crystal & symmetry & case & theory & result & experimental value \\
\hline
chalcopyrite As$_2$BeSn & I$\bar{4}$2d & - & r2SCAN+rVV10 & Wulff shape elongation 1.02; degree of flatness of the equilibrium particle shape 1; fractional area of the dominant set of symmetry-equivalent faces on the Wulff polyhedron 31 %; average surface energy γ$_{avg}$ of the Wulff particle 1.015 J m⁻²; energy of formation of a 5 nm nanocrystal -0.082 eV atom⁻¹; degree of sphericity of the equilibrium crystal habit 0.97 & - \\
CaAg2Ge2 & I4/mmm & - & r2SCAN & ρ 6.54 g/cm³; E$_{hull}$ (compound itself excluded from the hull) 14 meV atom⁻¹; cohesive energy 3.44 eV atom⁻¹; total density of states (TDOS) at E$_F$ 0.27 per eV per atom & - \\
orthorhombic BiS$_3$Sm & Pnma & - & r2SCAN+rVV10 & compression modulus 58 GPa & - \\
α-NbPt$_3$(012) surface & - & - & r2SCAN & E$_{surf}$ 2.22 J m⁻² & - \\
BiCdS2Cl & Pnma & - & the study of doping limits (r2SCAN+rVV10, against HSE06's band edges) & n-type dopability limit below the conduction-band minimum (CBM) 0.62 eV; p-type doping limit above the VBM 0.95 eV & - \\
tetragonal ordered In$_{0.5}$Al$_{0.5}$P & P$\bar{4}$m2 & Mg$_{i}$ & the study of a defect (r2SCAN, against HSE06's band edges) & ΔH$_f$ of the defect at E$_F$ = E$_{VBM}$ + E$_g$/2 in its most favorable growth limit 1.86 eV; formation energy of the interstitial with the Fermi level at midgap, referenced to the pure element 0.99 eV & - \\
triclinic Cd$_{15}$Hg$_8$S$_8$Se$_{16}$W & P1 & - & r2SCAN+rVV10 & net magnetization 0.00 μB per atom & - \\
Sr24Ca7PbO32 & R3m & - & PBE0 & net magnetization 0.00 μB per atom & - \\
orthorhombic Ni$_2$PPd & Cmcm & - & r2SCAN & formation energy from the elements -0.49 eV atom⁻¹ & - \\
rhombohedral Ni$_5$O$_8$ & R$\bar{3}$m & - & r2SCAN+U & formation energy from the elements -0.90 eV atom⁻¹ & - \\
In2Ga4O9 & C2/m & neutral O vacancy & r2SCAN & net magnetic moment of the vacancy supercell relative to the pristine supercell 0.00 Bohr magnetons & - \\
hexagonal GOS & - & - & r2SCAN & formation energy from the elements -3.43 eV atom⁻¹ & formation enthalpy = -1744 kJ/mol (powder, average of compiled experimental values) \\
hexagonal CaNi$_5$(11$\bar{2}$1) surface & P6/mmm & spin-restricted & r2SCAN & E$_{surf}$ 1.90 J m⁻² & - \\
tetragonal Pd$_5$PtSi(101) surface & P4/mmm & - & r2SCAN & E$_{surf}$ 1.63 J m⁻² & - \\
hexagonal GaOTi$_2$ & P6$_3$/mmc & - & r2SCAN & compression modulus 165 GPa & - \\
tetragonal hafnium silicate (HfSiO$_4$) & I4$_1$/amd & - & HSE06 & theoretical energy band gap 7.24 eV & HfSiO4 (amorphous): band gap = 6.0 eV \\